DFT results

Task: estimate the HSE result for verbeekite (PdSe2).
Answer: volume 21.2 Å³ per atom
Measurements on PdSe2 (Pbca) find a volume of 21.20 Å³/atom (diffraction).

Task: estimate the r²SCAN result for hexagonal DyCdIn (P-62m).
Answer: energy of formation -0.53 eV per atom

Q: What does r2SCAN+rVV10 give for rhombohedral ordered ZnSe0.75S0.25 (R3m)?
A: The net moment is 0.00 μB per atom.

Q: What does RPBE give for the (100) surface of Ni2Zn3Ge (Fd-3m)?
A: The adsorption energy of OH by RPBE is -0.28 eV, the adsorption energy of Cl by RPBE is -1.00 eV and the adsorption energy of Cl less that of OH by RPBE is -0.717 eV.

Q: What does r2SCAN+U fit to orders, Monte Carlo give for MnAl2O4 spinel (Fd-3m) (transition: Néel)?
A: The Néel temperature by the fit to orders is 60 K.
When it is measured, the Néel temperature is 40 K (by polarised neutron diffraction, on a polycrystal).

Task: estimate the r²SCAN result for orthorhombic ZnGaAlO4 (Imma).
Answer: bulk modulus 204 GPa

Q: What does r²SCAN give for orthorhombic TaRhSi (Pnma)?
A: The volume is 14.5 Å³ per atom.
As measured, it has a volume of 14.51 Å³/atom (diffraction).

Q: What does HSE06+D3 give for Mg2NbN3 (Cmcm)?
A: The computed band gap is 2.71 eV.

Task: estimate the r²SCAN result for the C interstitial (C_i) in orthorhombic BaSiO3.
Answer: volume that one added C atom takes up 20.3 Å³ and change of the cell's net moment with one C atom added 2 μB

Q: What does r²SCAN give for orthorhombic NbCuAl (Amm2)?
A: The energy of formation is -0.33 eV per atom.

Task: estimate the r2SCAN+rVV10 result for hexagonal Ca(SH)I (P63mc).
Answer: net moment 0.00 μB per atom

Task: estimate the r2SCAN+rVV10 result for a (102) slab of L-SbOF.
Answer: surface energy 0.24 J/m²

Q: What does r²SCAN give for trigonal Ba24Pt3Ti20GeO72 (P3m1)?
A: The density is 6.31 g/cm³, the energy above competing phases is 4 meV/atom and the cohesive energy is 6.23 eV/atom.

Q: What does r2SCAN+rVV10 give for monoclinic Ti3O5 (C2/m)?
A: The density is 4.32 g/cm³, the energy above competing phases is 15 meV/atom, the cohesive energy is 6.91 eV/atom and the states at Fermi level is 0.26 per eV per atom.
Measurements on it find a density of 4.11 g/cm³ (high-temperature monoclinic (anosovite-like), 298 K, X-ray density, metastable at room temperature) and a cohesive energy of 6.5978 eV per atom (monoclinic, 0 K).

Task: estimate the r2SCAN+rVV10 result for orthorhombic Y4SbS2 (Cmcm).
Answer: volume 24.5 Å³ per atom

Task: estimate the r²SCAN result for a (105) slab of tetragonal Ta2W (I4/mmm).
Answer: surface energy 3.00 J/m²